Crystal	Space group	Case	Method	Remark	Result	measured
SnSSe	C2, no. 5	-	DFT-LDA	-	E_f -0.39 eV/atom	-
TiO	Pm-3m	-	AM05	-	mean atomic volume 11.0 A^3/atom	TiO (Fm-3m): volume 9.11 Å³/atom (diffraction)
Ba2HgZnO4	P4/mmm, no. 123	under biaxial strain of +2% in the (001) plane, other dimensions fixed	DFT (PBE)	-	softest optical mode frequency at q = 0 (negative if unstable) 38.43 cm⁻¹	-
ZnSn5O6	Cm, no. 8	-	PBE+D3(BJ)	-	E_f -1.30 eV/atom	-
HfWO4	P4/mmm, no. 123	-	DFT (PBEsol)	-	near-Fermi-level density of states (DOS, window half-width ≈ 0.2 eV) 0.693 states/eV per atom	-
Zr2TaNb2N5	R3m, no. 160	-	PET-MAD-S 1.6 (machine-learned potential)	-	elastic stiffness coefficient c44 157.0 GPa	-
Li2VSe2	I222, no. 23	-	DFT (PBEsol)	-	near-Fermi-level density of states (DOS, window half-width ≈ 0.4 eV) 0.432 states/eV per atom; spin polarization P close to the Fermi level 47.59 %; highest spin moment of any atom 1.983 Bohr magnetons; relative energy vs. the P-4m2 ordering with 67% heteroatomic pairs -35.65 meV per atom	-
Li5Cl4Br	I4/mmm, no. 139	at a pressure of 16 GPa	PW91	-	mean atomic volume 13.4 A^3/atom	-
L11 CoPt	R-3m	-4.5% uniaxial strain along [0001]	revTPSS	-	magnetic moment per atom 1.09 μB/atom	unstrained CoPt (L1_0, P4/mmm): saturation moment per atom 0.95 μB (sample only partially ordered, neutron diffraction)
AlB5N3P3	Cm, no. 8	biaxial ε∥ = -0.8%, (001) plane	PBE+D3(BJ)	-	E_strain 1.244 meV per atom; ⟨σ∥⟩ (tension positive) -2.007 GPa	-
TaNbRu2Co2	Imm2, no. 44	-0.5% uniaxial strain parallel to [010]	r2SCAN meta-GGA	-	distance from tantalum to the furthest atom in its first coordination sphere 3.006 Å; mean transverse strain ε_trans 0.174 %	-
GeHf2N4	P21/m, no. 11	-	r2SCAN meta-GGA	-	calculated direct gap Eg,dir 1.828 eV	-
LiAgFeTe2	C2/m	at 1.5 GPa	DFT-LDA	not the ground state	magnetic moment per atom 0.62 μB/atom	-
VRh2Sn	I4/mmm, no. 139	biaxial ε∥ = +1%, (001) plane	SCAN	-	magnetic moment per atom 0.46 μB/atom	-
In6AsSb5	Cm, no. 8	-	DFT-LDA	doubtful: it includes the strain energy of another functional's geometry	E_f -0.10 eV/atom	-
ZrSi5N8	I-4, no. 82	-	PET-OMat-S+D3(BJ) (machine-learned potential)	-	softest optical mode frequency at q = 0 (negative if unstable) 52.96 cm⁻¹	-
SbMoN	P4/nmm, no. 129	-	DFT-LDA	doubtful: it includes the strain energy of another functional's geometry	E_f 0.31 eV/atom	-
h-BN	P63/mmc	-	WC	-	conduction-band effective mass 0.52 m_0	-
Sc3InAl2N6	Cm, no. 8	biaxial ε∥ = +1.5%, (001) plane	DFT (PBEsol)	without LO-TO splitting	top zone-centre optical mode 682 cm⁻¹	-
AuInSe2	P3m1	-	MACE-MPA-0 (machine-learned potential)	-	mean atomic volume 30.0 A^3/atom	-
ScAgGe	P-62m, no. 189	-	PET-OMat-S (machine-learned potential)	-	E_f -0.57 eV/atom	-
K2PtSeS	Pmmm, no. 47	biaxial ε∥ = -2.4%, (001) plane	GW (G0W0 from PBE)	-	calculated band gap Eg 2.37 eV	-
Sn3SiO8	C2/m, no. 12	in the Sn3GeO8 lattice	PBE0@PBE	-	calculated band gap Eg 2.98 eV	-
Fe3Co2Ni	P2/m, no. 10	-	MEAM (force field)	-	mean atomic volume 11.6 A^3/atom	-
CaPbPt6O8	Pm-3, no. 200	-	DFT (PBEsol)	-	near-Fermi-level density of states (DOS, window half-width ≈ 0.4 eV) 0.218 states/eV per atom	-
MgZn3O4	P3m1	-1.2% biaxial strain in the (0001) plane	DFT (PBEsol)	-	out-of-plane strain ε⊥ for the (0001) orientation 1.249 %	-
Sr3O2S	P-3m1, no. 164	-	r2SCAN meta-GGA	doubtful: it includes the strain energy of another functional's geometry	E_f -2.73 eV/atom	-
P2Se5	Fdd2	-	r2SCAN meta-GGA	-	E_f 0.06 eV/atom	-
Au2PbPSb	Amm2, no. 38	biaxial ε∥ = +1.5%, (001) plane	WC	-	near-Fermi-level density of states (DOS, window half-width ≈ 0.2 eV) 0.401 states/eV per atom	-
HfSiC2	P63mc, no. 186	-	DFT-LDA	-	harmonic average of the effective mass of holes over crystal directions 0.349 m_0	-
AgAlS2	P3m1, no. 156	-	AM05	-	calculated direct gap Eg,dir 1.932 eV	AgAlS2 (I-42d): band gap 3.13 eV (single crystal, room-temperature gap)
wurtzite GaP	-	+2.4% uniaxial strain parallel to [11-20]	GW (G0W0 from LDA)	-	calculated direct gap Eg,dir 1.827 eV	GaP (wurtzite, P63mc): band gap 2.13 eV (nanostructure, 4 K)